Q: What does MACE-MPA-0 (machine-learned potential) give for AlAsO4 (P1, #1)?
A: The atomic volume is 16.8 A^3/atom.
When AlAsO4 (P3121) is measured, the volume is 13.68 Å³/atom (diffraction).

Task: estimate the PET-OMAD-S+D3(BJ) (machine-learned potential) result for C6H21BN3P (Cc, #9).
Answer: atomic volume 7.9 A^3/atom
When it is measured, the volume is 8.66 Å³/atom (158 K, diffraction).

Task: estimate the GGA-PBEsol result for Sr2AuSbO6 (C2/m, #12).
Answer: arithmetic mean of the Voigt and Reuss shear moduli 39.50 GPa, E_Hill 106.4 GPa, VRH Poisson's ratio 0.347, polycrystalline P-wave velocity 4.946 km/s, polycrystalline transverse sound velocity 2.393 km/s and θ_D from the mean sound velocity 330.7 K

Task: estimate the SevenNet-l3i5 (machine-learned potential) result for LaAuSi (P63mc, #186) (remark: doubtful).
Answer: lowest Γ-point phonon frequency excluding acoustic modes (imaginary reported as negative) 59.23 cm-1

Q: What does PBEsol+DMFT give for TiMoTaO6 (P-31c, #163)?
A: The largest long-lived d-shell local moment in the paramagnetic state is 2.761 μB and the maximum equal-time d-shell moment is 2.937 μB.

Q: What does HSE give for Sc6GeTe3Se2 (C2/m, #12) (in the unit cell of Y6GeTe3Se2)?
A: The computed energy band gap is 0.00 eV.

Task: estimate the rVV10 result for C12H12O4 (C2/m) (at 3 GPa).
Answer: atomic volume 7.6 A^3/atom
In the lab, C12H12O4 (C2/m) at ambient pressure shows a volume of 9.20 Å³/atom (293 K, diffraction).

Q: What does HSE06@PBE give for CsLiSn4Cl10 (I422, #97)?
A: The computed direct band gap is 3.765 eV.